| Compound | Symmetry | System | Method | Remark | Result | observed |
|---|---|---|---|---|---|---|
| Mn3Na2O7 | P-1, No. 2 | - | r2SCAN+U | - | bulk modulus 92 GPa | - |
| C3ClTi4 | P63/mmc, No. 194 | - | DFT (r2SCAN) | - | share of the equilibrium shape on its main form of face 92 %; elongation of the equilibrium shape 1 | - |
| BCaIN2Sr | R3m, No. 160 | - | DFT (r2SCAN) | - | formation energy -1.5 eV per atom | - |
| kappa-Ga2O3 | Pna21 | - | DFT (r2SCAN) | - | volume 10 Å³ per atom | Ga2O3 (C2/m): volume 10.44 Å³/atom (273 K, diffraction) |
| B6GeLi | Cmce, No. 64 | - | DFT (r2SCAN) | - | theoretical band gap 2.1 eV | - |
| (041)-oriented LiNiTb4 surface | Cmc21, No. 36 | - | DFT (r2SCAN) | - | surface energy 0.9 J/m² | - |
| (13-3)-oriented Rb3S12Sc8 surface | C2/m, No. 12 | - | DFT (r2SCAN) | - | work function 2.8 eV | - |
| O6RbTi2Y | P4/mmm, No. 123 | - | r2SCAN+rVV10 | - | formation energy -3.4 eV per atom | - |
| SrCaB10C4N4H6 | Cm, No. 8 | substitutional beryllium impurity at the boron site (Be_B) | the study of a defect (r2SCAN, against HSE06's band edges) | - | defect's formation energy in mid-gap, under the growth that favours it 0.47 eV | - |
| (10-10)-oriented MnN surface | P63/mmc, No. 194 | - | DFT (r2SCAN) | on (10−10), O next to Mn, H to Mn and N | barrier to splitting adsorbed H2O in r2SCAN 0.20 eV; transition-state energy for splitting H2O in r2SCAN -0.44 eV | - |
| La3ThNb8Al16 | P4/mmm | - | DFT (r2SCAN) | - | formation energy -0.4 eV per atom | - |
| Li2MgSe2SiTe2 | C2, No. 5 | - | r2SCAN+rVV10 | - | theoretical band gap 2.2 eV | - |